β-silicon nitride (P63/m), started as P63; AM05 (remark: doubtful: it includes the strain energy of another functional's geometry); formation energy from the elements: -1.15 eV per atom [lab value: formation enthalpy = -1.226 eV/atom (powder, 298.15 K, fluorine combustion calorimetry)]